As measured, GeTe (R3m) has a density of 6.14 g/cm³. Within PBEsol, germanium telluride (GeTe) in P6_3/mmc, #194 is found to have a density of 6.387 g/cm³, a mean distance to the nearest neighbour of 2.967 Å, a lattice constant a of 4.088 Å, a lattice constant c of 7.193 Å and a shortest distance from Ge to another atom of 2.967 Å.

Experimentally, unstrained H2O (ice, P63/mmc) has an optical gap of 7.4 eV (ultraviolet absorption edge). Within GW (G0W0 from PBE), water (H2O) in P4_2nm, #102 (+3.6% axial strain along [001] at fixed cross-section) is found to have a computed smallest direct gap of 8.943 eV.

Within PBEsol, vanadium digermanide (VGe2) in I4/mmm, #139 (pressurized to 3 GPa) is found to have a lowest optical phonon at the zone centre (negative if imaginary) of 181.2 cm⁻¹.

Within PBE, zinc germanium nitride (ZnGeN2) in R-3m, #166 is found to have a bulk modulus of 192 GPa.

CuPtCrF6 in P-31c, #163 was studied in PBE+U, where its energy of formation equals -1.90 eV per atom.

Within PBE0@PBE, a sheet of HfZrS4 (uniaxial strain of +3% in the sheet plane, transverse to the shortest primitive vector, no Poisson relaxation) is found to have a computed band gap of 2.96 eV.

Within PBE+D3(BJ), BeBrF in Ima2, #46 is found to have a computed smallest direct gap of 5.458 eV.

Co2IrSi6 in Immm, #71 was studied in MACE-MPA-0 (machine-learned potential), where its shear modulus (Hill average) equals 44.75 GPa and its Young's modulus (Hill average) equals 123.5 GPa.

Within GFN1-xTB (tight binding), rock-salt TiC in Fm-3m (+3% biaxial strain in the (111) plane, other dimensions held) (remark: without LO-TO splitting) is found to have a top optical phonon of 318 cm⁻¹.

CdZn3O4 in Cm, #8 (+3.6% isotropic strain within the (001) plane) was studied in PBEsol, where its energy relative to the unstrained cell equals 12.79 meV/atom and its mean in-plane stress, positive in tension equals 4.760 GPa.

SnSi2O6 in C222 was studied in PBE, where its volume equals 16.5 Å³ per atom.

Within LDA, B11 TiAu in P4/nmm is found to have a density of states within about 0.2 eV of the Fermi level of 0.501 states/eV per atom and a mean Fermi velocity of 4.423 10⁵ m/s.

BaSrTi2O6 in Pmm2 was studied in r2SCAN, where its mean electron mass equals 0.70 electron masses.

In the lab, unstrained MnB (Pnma) shows a volume of 8.59 Å³/atom (300 K, diffraction). Within PET-OMat-S (machine-learned potential), FeB-type manganese monoboride in Pnma, #62 (+2% axial strain in the [100] direction) is found to have a volume of 8.5 Å³ per atom.

When CaTiO3 (Pnma) at ambient pressure is measured, the volume is 11.17 Å³/atom (diffraction). Within PBE, cubic calcium titanate in Pm-3m, #221 (pressurized to 16 GPa) is found to have a volume of 10.8 Å³ per atom.

Ag2Cu3 in R-3m was studied in SevenNet-l3i5 (machine-learned potential), where its elastic constant C44 equals 26.25 GPa, its Poisson's ratio (Hill average) equals 0.377, its longitudinal speed of sound in a polycrystal equals 4.081 km/s, its transverse speed of sound in a polycrystal equals 1.812 km/s and its elastic Debye temperature equals 250.0 K.

InAl3O6 in Cm, #8 (-1.6% isotropic strain within the (001) plane) was studied in PBEsol, where its lattice constant a equals 10.87 Å, its lattice constant b equals 2.923 Å, its lattice constant c equals 6.416 Å, its density equals 4.921 g/cm³, its mean distance to the nearest neighbour equals 1.869 Å and its shortest distance from In to its first shell of neighbours equals 2.006 Å.

Within PBE, β-NaS in P63/mmc (at 6 GPa) is found to have a lowest optical phonon at the zone centre (negative if imaginary) of 93.08 cm⁻¹, a mean electronic relative permittivity of 4.540 and a long-wavelength refractive index (mean over directions) of 2.131.

Sn5S4Se in Immm, #71 (-2% isotropic strain within the (001) plane) was studied in PBE, where its longest distance from Se to its first shell of neighbours equals 3.002 Å and its strain normal to the (001) plane equals 1.474 %.

AuSbV2O7 in C2, #5 (-1.5% isotropic strain within the (001) plane) was studied in PBEsol, where its energy relative to the unstrained cell equals 1.785 meV/atom and its mean in-plane stress, positive in tension equals -1.022 GPa.

Pb3Si3N8 in R3, #146 was studied in PET-MAD-S 1.6 (machine-learned potential), where its lowest optical phonon at the zone centre (negative if imaginary) equals 64.14 cm⁻¹.

Within mBJ, Y2In3GaN6 in Cm, #8 is found to have a hole mass (harmonic mean over directions) of 1.553 m_e.

WSbI in P-6m2, #187 was studied in LDA (remark: doubtful: it includes the strain energy of another functional's geometry), where its energy of formation equals 0.39 eV per atom.

In experiments on Mo5B2Si (T2, tetragonal D8, I4/mcm) at ambient pressure, the density is 8.8 g/cm³. In experiments on Mo5B2Si (I4/mcm) at ambient pressure, a = 6.013, c = 11.032 Å (diffraction). Mo5B2Si (T2) (pressurized to 7.5 GPa) was studied in r2SCAN, where its lattice constant a equals 5.982 Å, its lattice constant c equals 11.00 Å, its density equals 8.936 g/cm³, its mean distance to the nearest neighbour equals 2.279 Å, its shortest distance from Si to its first shell of neighbours equals 2.545 Å and its longest distance from Si to its first shell of neighbours equals 2.750 Å.

Ca3NAs in Pm-3m, #221 (same cell size and shape as Ca3NP) was studied in HSE06@PBE, where its computed smallest direct gap equals 1.765 eV.

Within PET-OMat-S (machine-learned potential), CdHgSe2 in P-4m2 (-3% biaxial strain in the (001) plane) is found to have a volume of 29.8 Å³ per atom.

CdSn3S4 in P4mm, #99 was studied in r2SCAN+rVV10, where its computed smallest direct gap equals 0.341 eV.

Within LDA, SnGe in P6_3mc, #186 (+1.2% isotropic strain within the (11-20) plane) is found to have a computed band gap of 0.00 eV.

TiCoCuNi in P4mm, #99 was studied in PBEsol (remark: doubtful), where its density of states within about 0.2 eV of the Fermi level equals 0.736 states/eV per atom, its mean Fermi velocity equals 1.594 10⁵ m/s and its spin polarisation near the Fermi level equals -19.75 %.

NaCl-type tin telluride (+2.4% axial strain along [110] at fixed cross-section) was studied in r2SCAN, where its energy relative to the unstrained cell equals 4.565 meV/atom and its uniaxial stress, positive in tension equals 1.853 GPa.

AuAlO2 in R-3m (at 3 GPa) was studied in r2SCAN (remark: doubtful), where its density of states within about 0.2 eV of the Fermi level equals 0.026 states/eV per atom.

AgCo in P-6m2 was studied in PBE, where its density of states within about 0.2 eV of the Fermi level equals 1.033 states/eV per atom, its mean Fermi velocity equals 3.297 10⁵ m/s, its spin polarisation near the Fermi level equals -70.58 % and its largest spin moment on one atom equals 1.772 μB.